monoclinic double perovskite Sr₂MnTeO₆ / r²SCAN+U shifted to the HSE06 gap / static refractive index n(0): 1.96 / electronic dielectric constant: 3.85 / refractive index at a wavelength of 589 nm: 2.01 / birefringence in the long-wavelength limit: 0.012 / 589 nm birefringence: 0.014 / direct absorption onset at α = 1 μm⁻¹: 3.49 eV
CaZnSi₂O₆ (C2/c) / r²SCAN / EFG V_zz (Ca): 3.11 ×10²¹ V/m² / η_Q(Ca): 0.40 / Ca quadrupolar coupling constant C_Q (absolute value): 3.07 MHz / highest nuclear quadrupole resonance frequency of calcium: 0.647 MHz / EFG V_zz (Zn): -9.46 ×10²¹ V/m² / η_Q(Zn): 0.03
Tb6Co2Ga (Immm) / r²SCAN / electronic DOS at the Fermi energy: 0.58 per eV per atom
Cs4Rb3NaF8 (R-3m) / r²SCAN + spin-orbit coupling / VB spin splitting: 0.00 meV / valence-band linear Rashba/Dresselhaus spin-splitting coefficient: 0.00 eV Å / spin splitting of the conduction band: 0.00 meV / SOC-induced spin-splitting parameter α (conduction band): 0.00 eV Å
ThU₃S₄ (Cmmm) / r²SCAN / density of states at the Fermi energy including spin-orbit interaction: 0.57 per eV per atom
V₁₄MoRu (P4/mmm) / r²SCAN / d_NN(V–V): 2.58 Å / minimum V–Ru interatomic distance: 2.59 Å / minimum V–Mo interatomic distance: 2.60 Å
YCoAl (Pnma) / r²SCAN / electron occupation of the 4d subshell per yttrium atom: 2.2 / occupied Y 4d band center relative to the Fermi level: -1.96 eV / electron occupation of the 3d subshell per cobalt atom: 7.9 / occupied Co 3d band center relative to the Fermi level: -1.84 eV / electron occupation of the 3p subshell per aluminum atom: 2.4 / occupied Al 3p band center relative to the Fermi level: -2.24 eV
RbNaLiAs (R3m) / r²SCAN+rVV10 shifted to the HSE06 gap / static refractive index n(0): 2.63 / electronic dielectric constant: 6.94 / refractive index at a wavelength of 589 nm: 2.88 / birefringence in the long-wavelength limit: 0.039 / 589 nm birefringence: 0.531 / direct absorption onset at α = 1 μm⁻¹: 0.54 eV
CuB₂O₄ (I-42d) / HSE06 / calculated E_g (direct): 3.76 eV [experiment: band gap 4.0 eV (tetragonal, single crystal, optical absorption)]
Li₂GaBO₄ (I-4) / r²SCAN / electron density-of-states effective mass: 0.55 m_0 / effective density of states in the conduction band at room temperature: 1e+19 per cm³ / splitting between the lowest and second-lowest conduction bands: 1.89 eV / valence-band hole effective mass: 3.3 m_0 / hole density-of-states effective mass: 8.4 m_0 / valence-band effective DOS at room temperature: 6.1e+20 per cm³
RbKFeCl₄ (P2₁) / r²SCAN+U+rVV10 shifted to the HSE06 gap / refractive index at 589 nm for light polarized along b: 1.64 / refractive index nearly perpendicular to (100) at a wavelength of 589 nm: 1.65 / refractive index at 589 nm at 7° to the c axis: 1.65
Na₂Ca₃Br₈ (C2/m) / r²SCAN+rVV10 / ΔE_f: -2.13 eV/atom
PrMgNi4H4 (Pmn21) / r²SCAN / Fermi-level DOS projected onto Pr 5d orbitals (per eV per Pr atom): 0.20 / Fermi-level DOS projected onto Ni 3d orbitals (per eV per Ni atom): 0.32 / Fermi-level DOS projected onto H 1s orbitals (per eV per H atom): 0.036
LaWO₄F (C2/m) / r²SCAN / mean Bader effective charge Q_B of La: 2.34 e / mean Bader effective charge Q_B of W: 2.97 e / mean Bader effective charge Q_B of O: -1.13 e / mean Bader effective charge Q_B of F: -0.79 e
Y₂TiPt₄Ga₃ (P-4m2) / r²SCAN / net magnetization: 0.04 μ_B/atom
Sr₂MnNbO₆ (I4/mmm) / r²SCAN+U / ΔE_f: -3.01 eV/atom